r²SCAN run on Ba2NbNdO6 (Fm-3m) finished: mean atomic volume = 16.1 Å^3/atom; vs experimental value: Ba2NbNdO6 (C2/m): volume = 15.69 Å³/atom (diffraction)
r²SCAN run on Ge6La3Pd20 (Fm-3m) finished: mean atomic volume = 17.0 Å^3/atom
r²SCAN run on AlMn2 (I4/mmm) finished: mean atomic volume = 13.5 Å^3/atom
r2SCAN+rVV10 run on CuCd3Br8 (C2/m) finished: mean atomic volume = 27.8 Å^3/atom
r2SCAN+U run on CaAgNiF6 (C2/c) finished: mean atomic volume = 13.6 Å^3/atom
r²SCAN run on Fe4NiPt4 (I4/mmm) finished: mean atomic volume = 13.6 Å^3/atom
r²SCAN run on CaGe2Pd2 (P4/nmm) finished: mean atomic volume = 18.8 Å^3/atom
r²SCAN run on AlCo2U2 (P4/mbm) finished: mean atomic volume = 17.2 Å^3/atom
r2SCAN+U run on CrF6InK2 (Pmmn) finished: mean atomic volume = 18.2 Å^3/atom
r2SCAN+U run on CaCr3(BO3)4 (R32) finished: mean atomic volume = 9.6 Å^3/atom
r²SCAN run on EuHf2O6Sr (Cmmm) finished: mean atomic volume = 13.7 Å^3/atom
r²SCAN run on Ga2LaZn2 (I4/mmm) finished: mean atomic volume = 19.5 Å^3/atom
r²SCAN run on MnCo2CuN (P4/mmm) finished: mean atomic volume = 10.8 Å^3/atom
r²SCAN run on Zr2PtSi (Amm2) finished: mean atomic volume = 18.8 Å^3/atom
r²SCAN run on Ca3ZnIn3Ge2 (P-62m) finished: mean atomic volume = 23.6 Å^3/atom
r2SCAN+rVV10 run on AgRb4S8U3 (R-3m) finished: mean atomic volume = 27.4 Å^3/atom